formula; symmetry; lab value; functional; remark; largest atomic magnetic moment [Bohr magnetons]; saturation magnetic polarisation Js [T]; absolute DOS spin polarization at EF [%]; energy by which FM order is favored over the best competing order [meV per magnetic atom]
YMoFe11; Imm2; "YMoFe11 (alloy, I4/mmm): ordered moment = 2.4 μB (for Fe, 6 K, neutron powder diffraction); YMoFe11 (tetragonal, I4/mmm): saturation magnetisation = 1.12 T"; r²SCAN; -; 2.95; 1.74; 7; 64
Fe2Ir; #63; -; r²SCAN; -; 3.21; 2.09; 31; 76
L12 MnPt3; #221; ordered moment = 3.6 μB (for Mn), saturation magnetisation = 0.5 T (AuCu3 type, 293 K); r²SCAN; -; 4.06; 0.89; 22; 29.5
B35 FeGe; -; "ordered moment = 1.67 μB (hexagonal, for Fe, 4.2 K); FeGe (B20, P213): saturation moment per atom = 0.5 μB (bulk, field-saturated helimagnet)"; r²SCAN; the magnetic order is undecided; 2.34; 0.00; 0.00; -0.6